Computed values

## NbNi5 in F-43m
r2SCAN+rVV10 results
density of states within about 0.2 eV of the Fermi level: 0.724 states/eV per atom

## TaTiSi in I4/mmm
DFT-HSE06 results
density of states within about 0.2 eV of the Fermi level: 0.397 states/eV per atom

## Co1 Pd2 Pt2 in I4mm
rev-vdW-DF2 results
density of states within about 0.2 eV of the Fermi level: 1.324 states/eV per atom
spin polarisation near the Fermi level: -22.22 %
largest spin moment on one atom: 1.949 μB

## Ti3Zn2Ga in P4/mmm, -0.75% biaxial strain in the (001) plane
AM05 results
density of states within about 0.2 eV of the Fermi level: 0.947 states/eV per atom
energy relative to the unstrained cell: 0.753 meV/atom
mean in-plane stress, positive in tension: -1.099 GPa

## La1 Mg1 Ni2 P2 in P-3m1
WC results
density of states within about 0.2 eV of the Fermi level: 0.494 states/eV per atom

## L12 PtNi3 in Pm-3m, +1% biaxial strain in the (001) plane
WC results
density of states within about 0.2 eV of the Fermi level: 1.641 states/eV per atom
mean Fermi velocity: 2.534 10⁵ m/s
spin polarisation near the Fermi level: -63.63 %
largest spin moment on one atom: 0.728 μB

## Cd2 Ru1 Zr3 in P4/mmm
DFT (LDA) results
density of states within about 0.2 eV of the Fermi level: 0.881 states/eV per atom

## cubic lanthanum ferrite
DFT-r2SCAN results
density of states within about 0.2 eV of the Fermi level: 0.298 states/eV per atom
spin polarisation near the Fermi level: -36.73 %
largest spin moment on one atom: 3.566 μB
observed: LaFeO3 (Pnma): ordered moment = 4.4 μB (for Fe, 110 K, neutron powder diffraction)

## Ce1 Co1 Ge3 in I4mm, -0.5% uniaxial strain along [100]
r2SCAN-L results
density of states within about 0.2 eV of the Fermi level: 1.279 states/eV per atom

## Cu2 Ni1 in I4/mmm, -0.8% uniaxial strain along [110]
DFT-r2SCAN results
density of states within about 0.2 eV of the Fermi level: 0.595 states/eV per atom
mean Fermi velocity: 4.988 10⁵ m/s
energy relative to the unstrained cell: 0.172 meV/atom
uniaxial stress, positive in tension: -0.728 GPa

## Al1 Ni1 Zn1 in P4_2/mmc
AM05 results
density of states within about 0.2 eV of the Fermi level: 0.361 states/eV per atom

## Ga1 Ge3 Ti2 in Amm2
WC results
density of states within about 0.2 eV of the Fermi level: 0.329 states/eV per atom

## C3 V2 Zr4 in P31m
DFT-HSE06 results
density of states within about 0.2 eV of the Fermi level: 0.756 states/eV per atom

## TaW2MoP4 in C2
DFT-r2SCAN results
density of states within about 0.2 eV of the Fermi level: 0.479 states/eV per atom

## Ag1 Mo1 Ni2 in I-4m2
DFT (LDA) results
density of states within about 0.2 eV of the Fermi level: 1.090 states/eV per atom
mean Fermi velocity: 2.211 10⁵ m/s

## Mo3TiC2Sn2 in P3m1
TM results
density of states within about 0.2 eV of the Fermi level: 0.556 states/eV per atom

## Al1 Ga1 Pd2 in P4/mmm
DFT-PBEsol results
density of states within about 0.2 eV of the Fermi level: 0.333 states/eV per atom
mean Fermi velocity: 9.109 10⁵ m/s
shear modulus (Hill average): 42.19 GPa
Young's modulus (Hill average): 116.8 GPa
elastic constant C11: 243.0 GPa
elastic constant C12: 104.6 GPa

## Ag1 Sb2 Ti6 in P-62m
LAK results
density of states within about 0.2 eV of the Fermi level: 0.795 states/eV per atom

## Ge1 Mn2 Pt1 in P4/mmm, -3.6% uniaxial strain along [100]
SCAN results
density of states within about 0.2 eV of the Fermi level: 0.543 states/eV per atom
mean Fermi velocity: 4.729 10⁵ m/s
spin polarisation near the Fermi level: 3.83 %
largest spin moment on one atom: 3.889 μB

## gamma-TiCu, -1.5% biaxial strain in the (110) plane
DFT-HSE06 results
density of states within about 0.2 eV of the Fermi level: 0.427 states/eV per atom
mean Fermi velocity: 4.948 10⁵ m/s
energy relative to the unstrained cell: 6.342 meV/atom
mean in-plane stress, positive in tension: -4.980 GPa

## Mo1 S3 Ta1 Te1 in P3m1
LDA (VWN) results
density of states within about 0.2 eV of the Fermi level: 0.761 states/eV per atom
largest spin moment on one atom: 0.000 μB

## Au1 Ca2 Zn2 in Immm
HISS results
density of states within about 0.2 eV of the Fermi level: 0.469 states/eV per atom

## Ge1 Se3 Zn1 in R-3
DFT-PBEsol results
density of states within about 0.2 eV of the Fermi level: 0.121 states/eV per atom
shear modulus (Hill average): 14.20 GPa
Young's modulus (Hill average): 37.70 GPa
elastic constant C11: 123.2 GPa
elastic constant C12: 54.24 GPa
elastic constant C13: 15.10 GPa

## Br2 I4 Mo1 Rb2 in I4/mmm
AM05 results
density of states within about 0.2 eV of the Fermi level: 0.627 states/eV per atom
spin polarisation near the Fermi level: 99.97 %
largest spin moment on one atom: 1.702 μB